## trigonal InLi2O2F (space group P-3m1, #164)
PBEsol results
K0: 88 GPa

## gamma′-trinickel aluminide (space group Pm-3m, #221), +3.6% isotropic strain within the (110) plane
HISS results
N(E) within ~0.2 eV of EF: 0.244 states/eV per atom
spin polarization around the Fermi energy: 16.92 %
max. atomic spin moment ms: 0.607 μ_B
energy difference ΔE with respect to the unstrained lattice: 29.91 meV/atom
avg. in-plane stress (+ = tension): 10.97 GPa
observed: unstrained Ni3Al (cubic Cu3Au type (L1_2), Pm-3m): ordered moment 0.075 μB (for Ni, magnetisation)

## monoclinic ordered Sr0.75Ca1.25As (space group C2, #5)
SCAN+rVV10 results
E_f: -1.01 eV per atom

## rhombohedral Pb3GeSi6 (space group R3m, #160)
r²SCAN results
N(E) within ~0.2 eV of EF: 0.105 states/eV per atom

## cubic Zr4C3N (space group Pm-3m, #221)
PBEsol results
e-ph coupling constant: 0.359
electronic mean free path at T = 300 K: 10.57 nm

## triclinic ZrCaGeO5 (space group P-1, #2)
SevenNet-l3i5 (machine-learned potential) results
cell volume per atom: 13.8 Å3/atom

## tetragonal Zr5NbN6 (space group P4/mmm, #123)
HSE06 results
calculated E_gap: 0.00 eV

## SrPtH2 (space group R-3m)
PBEsol results
hole eff. mass (directional harmonic avg.): 0.459 m0
G_VRH: 15.13 GPa
modulus of elasticity (Hill average): 40.78 GPa
C11: 74.54 GPa
C12: 34.36 GPa

## TiMoCN (space group Pmm2)
AM05 results
N(E) within ~0.2 eV of EF: 0.677 states/eV per atom
average vF: 2.460 10⁵ m/s

## trigonal In4N3As (space group P3m1, #156), under uniaxial strain of -2.4% in the [0001] direction
r²SCAN results
cell volume per atom: 18.1 Å3/atom

## 2H-SnS2 (space group P-3m1), +1.6% biaxial strain in the (10-10) plane, other dimensions held
BEEF-vdW results
lowest zone-center optical phonon frequency (negative if imaginary): 180.1 cm-1

## triclinic Cu2TeI5Br (space group P1, #1)
vdW-DF2 results
me*: 0.40 m0

## tetragonal GaPd6Nb (space group P4/mmm, #123), at the lattice parameters of NbNi6Ga
PBEsol results
mean nearest-neighbour (NN) spacing: 2.515 Å
⟨dNN⟩ (Pd site, 12-fold coordination): 2.528 Å

## YLuHgO2 (space group I4mm)
MACE-MPA-0 (machine-learned potential) results
remark: doubtful: it relaxed to a cell whose proportions differ from the given one's by over 8%
lowest zone-center optical phonon frequency (negative if imaginary): 47.34 cm-1

## TaRuFeZn (space group F-43m)
HSE06 results
remark: doubtful: the result may have an error that comes from the set-up or the analysis
lowest zone-center optical phonon frequency (negative if imaginary): -189.3 cm-1

## rhombohedral ordered HgS0.25Se0.25Te0.5 (space group R3m, #160)
Stillinger-Weber (force field) results
C44: 15.23 GPa
Poisson's ratio (Voigt–Reuss–Hill average): 0.350
longitudinal wave speed cL in a polycrystal: 2.945 km s⁻¹
polycrystalline transverse sound velocity: 1.415 km s⁻¹
Debye characteristic temperature from elastic data: 152.5 K

## tetragonal AlNi2Ge (space group P4/mmm, #123)
LDA results
cell volume per atom: 11.6 Å3/atom

## tetragonal AuTi2Hf (space group P4/mmm, #123)
r²SCAN results
E_f: -0.24 eV per atom

## rhombohedral CuLa (space group R-3m, #166)
HSE06 results
calculated E_gap: 0.00 eV

## tetragonal Al3Cr8C (space group P422, #89)
r²SCAN results
cell volume per atom: 11.7 Å3/atom

## rhombohedral Pb3Ge4 (space group R-3m, #166), at the lattice parameters of Sn3Ge4
LDA results
calculated E_gap: 0.00 eV

## Ga3AlNSbAs2 (space group Pm)
optB88-vdW results
remark: doubtful: it includes the strain energy of another functional's geometry
Ga3AlNAs3–Ga3AlNSb3 mixing energy (Pm endmembers as reference): 22.75 meV/atom

## hexagonal CuKTe (space group P-6m2, #187)
PBEsol results
remark: doubtful
static dielectric constant: 11.0

## tetragonal Ni4W (space group I4/m, #87), under uniaxial strain of +1.2% in the [110] direction
r²SCAN results
cell volume per atom: 11.4 Å3/atom
observed: unstrained Ni4W (I4/m): volume 11.67 Å³/atom (diffraction)